First-principles data

monoclinic ZrPt<sub>2</sub>Se<sub>6</sub> (C2/m), -2.4% biaxial strain parallel to (001)
functional: PBEsol0
computed band gap: 1.66 eV

cubic Mg<sub>2</sub>Si (Fm-3m)
functional: PBEsol+D3(BJ)
computed direct band gap: 2.084 eV
experiment: smallest direct gap 2.1 eV (fluorite, Γ15 to Γ1 transition, from optical spectra)

C46H26Br6N8O12 (P-1), at 3 GPa
functional: SOGGA
computed direct band gap: 1.212 eV

hexagonal YIr<sub>2</sub>In (P6<sub>3</sub>/mmc)
functional: DFT (LDA)
remark: doubtful: it includes the strain energy of another functional's geometry
enthalpy of formation: -0.41 eV atom⁻¹

NaCl-type YSe, +1.6% axial strain along [001] at fixed cross-section
functional: LAK
average DOS within approximately ±0.2 eV of the Fermi level: 0.522 states/eV per atom
average v<sub>F</sub>: 8.065 10⁵ m/s
strain energy per atom: 3.114 meV per atom
uniaxial stress (+ tensile, − compressive): 2.699 GPa

monoclinic Ba<sub>2</sub>BiTaO<sub>6</sub>
functional: CAM-B3LYP
computed band gap: 6.45 eV
experiment: Ba2BiTaO6 (R-3): band gap 3.2 eV (film, 40 nm, optical absorption)

tetragonal Lu<sub>2</sub>NBi (P4/nmm), at p = 4 GPa
functional: DFT-PBEsol
average volume per atom: 20.2 Å³/atom

double perovskite IrZnLa$_{2}$O$_{6}$, under 2.5 GPa pressure
functional: DFT-r2SCAN
average volume per atom: 12.5 Å³/atom

scheelite-type BaMoO<sub>4</sub> (I4<sub>1</sub>/a), under uniaxial strain of +3% in the [100] direction
functional: HSE06+BSE
binding energy of the lowest Q = 0 exciton: 2.023 eV
lowest bright exciton energy: 3.953 eV
refractive index at 589 nm including excitonic effects: 1.937

hexagonal NbRuCo (P6<sub>3</sub>/mmc)
functional: r2SCAN+rVV10
average volume per atom: 13.5 Å³/atom

monoclinic C<sub>2</sub>H<sub>4</sub>N<sub>2</sub>NiSe<sub>4</sub> (P2<sub>1</sub>/c), using the C<sub>2</sub>H<sub>4</sub>N<sub>2</sub>NiS<sub>4</sub> cell parameters
functional: DFT-HSE06
computed band gap: 2.52 eV

Sr2CoAl (R3m), on the lattice of Sr2PdAl
functional: DFT-PBEsol
bulk modulus B: 16 GPa

tetragonal UIrGa<sub>5</sub> (P4/mmm)
functional: DFT-PBEsol
magnetization M: 0.00 μ_B/atom

tetragonal Mn<sub>2</sub>IrCo<sub>2</sub>PdAl<sub>2</sub> (P4mm)
functional: SevenNet-l3i5 (machine-learned potential)
energy per atom referenced to the P-4m2 atomic arrangement: 49.29 meV per atom

half-Heusler TiNiGe, under uniaxial strain of +0.8% in the [111] direction
functional: SevenNet-l3i5 (machine-learned potential)
average volume per atom: 14.9 Å³/atom

hexagonal Pt<sub>2</sub>SnSi<sub>2</sub> (P6<sub>3</sub>/mmc)
functional: r2SCAN+SOC
enthalpy of formation: -0.56 eV atom⁻¹